First-principles data

- AuInGa (P4/nmm): r2SCAN magnitude of e²qQ/h at the Ga site 1.14 MHz, highest NQR transition frequency for Ga 0.572 MHz
- SrSc$_{4}$Al$_{5}$ (P4/mmm): r2SCAN bulk resistivity times mean free path along the axis where the product is largest 154 ×10⁻¹⁶ Ω m²
- SmBiNi$_{2}$O$_{6}$ (R3): r2SCAN+U shifted to the HSE06 gap (remark: 4f levels left out) calculated optical absorption onset relative to E$_{g}$ 0.37 eV, threshold energy for direct absorption of 10 per micrometer 2.87 eV, 589 nm absorption coefficient due to k-conserving transitions 0.00 per μm, photovoltaic efficiency limit of a 0.5 μm film from direct optical transitions 13.0 %
- K$_{6}$AtCl$_{5}$ (C2/m): r2SCAN+rVV10 cell volume per atom 32.9 Å3/atom
- Tl$_{2}$CdP$_{2}$O$_{7}$ (C2/c): r2SCAN average volume of thallium atoms by Bader partitioning 26.5 Å³, average volume of cadmium atoms by Bader partitioning 14.3 Å³, average volume of phosphorus atoms by Bader partitioning 2.8 Å³, average volume of oxygen atoms by Bader partitioning 14.7 Å³
- Sc$_{2}$AgSn (Fm$\bar{3}$m): r2SCAN real permittivity ε′ at 633 nm -0.42, Im(ε) at 633 nm 15
- Hf$_{2}$V$_{2}$C$_{3}$ (C2/m): r2SCAN magnitude of e²qQ/h at the V site 8.89 MHz, highest NQR transition frequency for V 1.87 MHz
- Ba$_{2}$Pt$_{6}$GaSi (R$\bar{3}$m): r2SCAN electric field gradient V$_{zz}$ at Ba -7.64 ×10²¹ V/m², EFG asymmetry parameter η at the Ba site 0.00, magnitude of e²qQ/h at the Ba site 43.6 MHz, highest NQR transition frequency for Ba 21.8 MHz, electric field gradient V$_{zz}$ at Ga -12.2 ×10²¹ V/m², EFG asymmetry parameter η at the Ga site 0.00
- NiCu$_{2}$Zn (C2/m): r2SCAN spectral width of the indefinite-permittivity range 0.00 eV, average interband ε₂ between 800 and 2500 nm 26
- Zn$_{2}$VO$_{4}$ (C2/m): r2SCAN+U distance to the convex hull 73 meV/atom, mass density 5.58 g/cm3 [expt.: Zn2VO4 (Fd-3m): density 5200 kg/m³, or 5.2 g/cm³]
- Zr$_{3}$Au$_{2}$Al (P4/mmm): r2SCAN ω$_{p}$ 5.11 eV, v$_{F}$,rms 5.11 ×10⁵ m/s, ρ$_{0λ}$ product 10.6 ×10⁻¹⁶ Ω m², plasma frequency along the direction where it is lowest 3.44 eV, highest plasma frequency ω$_{p}$ in any direction 5.77 eV, ρλ product along the best axis 7.95 ×10⁻¹⁶ Ω m²
- C4H14Br4N2Pb (P-1): r2SCAN+rVV10 cell volume per atom 12.9 Å3/atom [expt.: volume 13.11 Å³/atom (173 K, diffraction)]
- 3R-tungsten diselenide: r2SCAN + SOC VB spin splitting 0.00 meV, spin splitting of the conduction band 190 meV
- AgPdSbSe$_{3}$ (P2$_{1}$2$_{1}$2$_{1}$): r2SCAN+rVV10 average volume of silver atoms by Bader partitioning 20.2 Å³, average volume of palladium atoms by Bader partitioning 19.7 Å³, average volume of antimony atoms by Bader partitioning 24.7 Å³, average volume of selenium atoms by Bader partitioning 25.7 Å³
- Li$_{2}$AsHS$_{4}$ (Pmn2$_{1}$): r2SCAN shifted to the HSE06 gap threshold energy for direct absorption of 1 per micrometer 3.29 eV, calculated optical absorption onset relative to E$_{g}$ 0.47 eV, threshold energy for direct absorption of 10 per micrometer 3.74 eV, 589 nm absorption coefficient due to k-conserving transitions 0.00 per μm, photovoltaic efficiency limit of a 0.5 μm film from direct optical transitions 2.1 %
- K2Mn3(HPO3)4 (R-3m): r2SCAN+U maximum local spin magnetic moment μ$_{spin}$ within a sphere 4.31 Bohr magnetons